[DFT-r2SCAN] GeTcO₄ (C2/m): maximum local moment m_max = 1.26 μB, saturation magnetic polarisation Js = 0.00 T, energy change from FM to the most stable non-FM ordering = -167 meV per magnetic atom
[r²SCAN+rVV10] CrTeI (P2₁/m): maximum local moment m_max = 3.22 μB, saturation magnetic polarisation Js = 0.00 T, energy change from FM to the most stable non-FM ordering = -5 meV per magnetic atom
[GW (G0W0@r²SCAN)] CsKAg₄Te₂Se (C2/m), start: r²SCAN: calculated bandgap energy = 0.7 eV
[r²SCAN+rVV10] In2S (P63/mmc): rigidity modulus = 16 GPa, Young's modulus = 42 GPa
[r²SCAN+rVV10] NbP₂Se₇ (Pmc2₁): density = 4.47 g/cc, E_compound − E_competing phases = -6 meV per atom, cohesion energy = 3.64 eV atom⁻¹
[DFT-r2SCAN] PtGa₂TiO₆ (P2/m), no spin: density = 7.07 g/cc, cohesion energy = 5.24 eV atom⁻¹, density of states at the Fermi level = 0.126 per eV per atom
[DFT-r2SCAN] Sr₂Y₂Se₅ (Cmcm): volume = 29 Å³ per atom
[DFT-r2SCAN] Ba₂SrGe₂ (P4/mbm): net magnetic moment μ = 0.0 μ_B/atom
[DFT-HSE06] rocksalt AgI: calculated minimum vertical gap between the valence and conduction bands = 3.43 eV; vs experiment: AgI (wurtzite, P63mc): band gap 2.8 eV (300 K)
[PBEsol+DMFT at 600 K with U = 4.2 eV and a fixed double counting, paramagnetic] VPd2 (Cmcm), u: 4.2, double counting: fixed, bands: pbesol, kelvin: 600: calculated paramagnetic-phase band gap from dynamical mean-field theory = 0.0 eV, DMFT quasiparticle mass enhancement m*/mb = 1.50, DMFT electronic specific heat coefficient per formula unit = 8.4 mJ/(mol K²), largest long-lived local moment along one axis in paramagnetic DMFT = 0.70 μB, maximum instantaneous local moment along a single axis (DMFT) = 2.12 μB
[DFT-r2SCAN] Ca₃IrO₅ (Pnma): volume = 14 Å³ per atom
[r²SCAN+U] farringtonite-type Co₃(PO₄)₂: volume = 12 Å³ per atom; vs experiment: volume 12.29 Å³/atom (diffraction)